According to HISS, La2CoRhO6 in R-3 (remark: doubtful: the cells may be in different spin or electronic states, so their differences needn't come from the stated change) has a largest local magnetic moment (spin contribution) of 2.635 Bohr magnetons.

At the r2SCAN level, the (110) face of Mg2Cr2O7 in C2/m (slab thickness = 9.9 Å) shows a largest local magnetic moment (spin contribution) of 1.483 Bohr magnetons.

At the DD-PBE0 level, a Br-for-O substitution (3-fold site) in M-YTaO4 in C2/c (site fraction 1/16) (remark: doubtful: differences from other cells or methods may come from unequal k-meshes, smearings or other settings) shows a largest local magnetic moment (spin contribution) of 0.295 Bohr magnetons.

At the AK13 level, Ni3V2O8 in Cmce shows a largest local magnetic moment (spin contribution) of 1.618 Bohr magnetons. Experiment gives Ni3V2O8 (Cmce) an ordered moment of 2.28 μB (single crystal, for Ni, 0.1 K, single-crystal neutron diffraction).

According to HLE17, CrSCl in P3m1 has a largest local magnetic moment (spin contribution) of 3.429 Bohr magnetons.

At the HSE06+D3(BJ) level, a sheet of Mo2VSe5Te in Cm (1 layer) shows a largest local magnetic moment (spin contribution) of 1.252 Bohr magnetons.

At the PBEsol level, the (001) face of GdS2 in P21/c (slab thickness = 15.5 Å) shows a largest local magnetic moment (spin contribution) of 6.923 Bohr magnetons.

According to r²SCAN+rVV10, a sheet of NpO2F2 in R-3m (2L) has a largest local magnetic moment (spin contribution) of 1.108 Bohr magnetons.